First-principles data

tetragonal NbAu<sub>2</sub>Zn<sub>3</sub> (#123) by GGA-PBEsol -> average DOS within approximately ±0.2 eV of the Fermi level 0.390 states/eV per atom, orientationally averaged unscreened plasma frequency 6.130 eV, in-plane Drude plasma frequency 6.295 eV, ħω_p,c 5.788 eV, orientationally averaged ρλ figure of merit 10.22 10⁻¹⁶ Ω m², basal-plane resistivity scaling figure of merit (ρ<sub>0λ</sub>) 9.920 10⁻¹⁶ Ω m²
A15 niobium-tin (#223), ε = +1.6% along [001], all other strain components zero by r²SCAN+D3(BJ)-ATM -> average DOS within approximately ±0.2 eV of the Fermi level 1.282 states/eV per atom, E<sub>strained</sub> − E<sub>unstrained</sub> 2.260 meV per atom, uniaxial stress (tension positive) 3.104 GPa
monoclinic MgLa<sub>2</sub>TiO<sub>6</sub> (#12) by r²SCAN -> volume 12.1 A^3/atom [measured: MgLa2TiO6 (P21/c): volume 12.10 Å³/atom (diffraction)]
rhombohedral InGa<sub>3</sub>N<sub>2</sub>As<sub>2</sub> (#160) by GGA-PBEsol -> heat of formation 0.05 eV per atom
tetragonal Hg<sub>3</sub>SnSeTe<sub>3</sub> (#123), in the Pb<sub>3</sub>SnSeTe<sub>3</sub> lattice by r²SCAN -> lowest optical phonon frequency at Γ (imaginary shown as negative) -72.12 cm^-1
CoRhPt4Al6 (I4/mmm) by HISS -> average DOS within approximately ±0.4 eV of the Fermi level 0.221 states/eV per atom
tetragonal Ir<sub>3</sub>PtGa<sub>4</sub> (#123) by r²SCAN -> volume 14.1 A^3/atom
cubic RuRhP (#216) by SOGGA -> lowest optical phonon frequency at Γ (imaginary shown as negative) 220.5 cm^-1
tetragonal HfTiIr<sub>2</sub>Au<sub>2</sub>Ga<sub>2</sub> (#115) by SG4 -> volume 15.6 A^3/atom
tetragonal La<sub>5</sub>PdSn<sub>2</sub> (#139) by GGA-PBEsol -> v<sub>t</sub> (polycrystal) 1.651 km s⁻¹, elastic Debye temperature θ<sub>D</sub> 181.6 K
Z-phase NbCrN by SCAN -> average DOS within approximately ±0.2 eV of the Fermi level 0.372 states/eV per atom
orthorhombic Pt<sub>4</sub>AgCu<sub>5</sub> (#47) by HSE06 -> heat of formation -0.14 eV per atom